PET-OMAD-S+D3(BJ) (machine-learned potential) gives Sb2Se3 in Pnma a V/N of 25 Å³/atom. As measured, Sb2Se3 (Pnma) has a volume of 26.92 Å³/atom (diffraction).
r2SCAN+rVV10 gives GeSSe in P3m1 a V/N of 21 Å³/atom.
DFT (PBE) gives Mo2N in P63/mmc a V/N of 12 Å³/atom. Experiment gives Mo2N (I41/amd) a volume of 11.76 Å³/atom (diffraction).
DFT (PBEsol) gives MgZn₄Se₅ in No. 8 a V/N of 23 Å³/atom.
DFT (r2SCAN) gives C11b NbSi₂ a V/N of 15 Å³/atom. Experiment gives NbSi2 (P6222) a volume of 14.60 Å³/atom (diffraction).
MACE-MPA-0 (machine-learned potential) gives Au₃CuSn₄ in No. 12 a V/N of 23 Å³/atom.
MACE-MPA-0 (machine-learned potential) gives HfZr in P-6m2 a V/N of 23 Å³/atom.
r2SCAN+D4 gives NaLi₃H₄ in No. 221 a V/N of 10 Å³/atom.
SevenNet-0 (machine-learned potential) predicts that BaPbNb2O6 in P4/mmm has a V/N of 14 Å³/atom.
DFT (PBE) predicts that Rb2Sn2O3 in R-3m has a V/N of 25 Å³/atom. When it is measured, the volume is 23.07 Å³/atom (diffraction).
Stillinger-Weber (force field) gives CdZn₅S₄Te₂ in No. 8 a V/N of 23 Å³/atom.
DFT (r2SCAN) predicts that BaCa3Zr4O12 in P-42m has a V/N of 14 Å³/atom.
DFT (PBE) gives CdSnP₂ in No. 160 a V/N of 27 Å³/atom.
DFT (PBE) gives face-centered cubic Sr a V/N of 55 Å³/atom. Measurements on it find a volume of 56.32 Å³/atom (diffraction).
DFT (PBEsol) gives TiNb₂N₃ in No. 63 a V/N of 10 Å³/atom.
SevenNet-l3i5+D3(BJ) (machine-learned potential) predicts that Rb₂KAsCl₃F₃ in No. 42 has a V/N of 25 Å³/atom.